With GFN1-xTB (tight binding), we obtain for hexagonal gallium phosphide a volume of 22.5 Å³/atom. In the lab, GaP (F-43m) shows a volume of 20.24 Å³/atom (diffraction).
With optB86b-vdW, we obtain for rhombohedral intermetallic BaPdCdGa (space group R3m, rhombohedral) a volume of 26.0 Å³/atom.
Calculations on Li2AuGe (space group F-43m) with BEEF-vdW yield a volume of 15.5 Å³/atom. When Li2AuGe (F-43m) is measured, the volume is 14.68 Å³/atom (diffraction).
Calculations on orthorhombic strontium tin selenide SrSn3Se4 (space group Cmmm, orthorhombic) with CAM-B3LYP yield a volume of 29.2 Å³/atom.
With MACE-MPA-0 (machine-learned potential), we obtain for MgLaAl2 (space group P4/mmm) a volume of 23.5 Å³/atom.
With vdW-DF-C09, we obtain for rhombohedral Ga2In2P3Sb (space group R3m, rhombohedral) a volume of 25.4 Å³/atom.
Calculations on rhombohedral sodium platinum iodide Na2PtI6 (space group R-3, rhombohedral) with HSE06+D3(BJ) yield a volume of 32.6 Å³/atom.
Calculations on rhombohedral platinum cobalt oxide PtCoO2 (space group R-3m, rhombohedral) (pressurized to 15 GPa) with PBEsol yield a volume of 9.6 Å³/atom.
With PET-MAD-S 1.6 (machine-learned potential), we obtain for CsK2Bi (space group Immm) a volume of 41.6 Å³/atom.
Calculations on orthorhombic Cu2S2Se2SnZn (space group Fmm2, orthorhombic) with PBEsol yield a volume of 21.0 Å³/atom.
Calculations on cubic hafnium selenide HfSe (space group F-43m, cubic) with LDA yield a volume of 25.0 Å³/atom.
With r²SCAN, we obtain for cubic manganese palladium bismuth antimonide Mn4Pd4BiSb3 (space group P-43m, cubic) a volume of 20.3 Å³/atom.